crystal  space group  case  functional  volume [Å³ per atom]  experiment
Ni2Si  Pnma  -  r²SCAN  10.7  volume = 10.92 Å³/atom (diffraction)
La2Sn2O5  P2_1/m  -  r2SCAN+rVV10  17.4  -
PtSc2ZrO6  C2/m  -  r²SCAN  12.1  -
Ga2Te  P4/nmm  -  r2SCAN+rVV10  23.6  -
In3SnGeSbAs2  R3m  -  r²SCAN  30.2  -
CuNi2CrO6  I4_1/amd  -  r2SCAN+U  10.3  -
AgBi2SbO6  P21  -  r2SCAN+rVV10  14.1  -
WMoN4  C2  -  r²SCAN  16.4  -
HfWRu  Cmcm  -  r²SCAN  17.1  -
CoFeSc2GaO7  Pmma  -  r2SCAN+U  11.3  -
ZrMnFe  P-4m2  -  r²SCAN  15.4  -
InGa2AlO6  C2  -  r²SCAN  11.1  -
GdIn2O4  Cm  -  r²SCAN  14.8  -
CaZn2O3  Cmc2_1  -  r²SCAN  13.3  -
SnSiF  P1  no spin  r2SCAN+rVV10  21.2  -
HfFeSi  P-62m  -  r²SCAN  14.8  -
Sc4Ge4NO2F27  P1  -  r2SCAN+rVV10  14.3  -
La2AlO4  P2_1/c  -  r²SCAN  14.7  -
VAsO5  P1  -  r²SCAN  17.3  VAsO5 (P21/c): volume = 11.92 Å³/atom (298 K, diffraction)
BiAs  Fm-3m  -  r2SCAN+rVV10  26.5  -
MgCO3·5H2O  P-1  -  r2SCAN+rVV10  7.8  -
Mn6FeIr4Ga  I-4m2  -  r²SCAN  13.8  -
CaSn(CO3)2  P2_1  -  r2SCAN+rVV10  12.9  -
LiBaBi  P6_3/mmc  -  r2SCAN+rVV10  33.0  -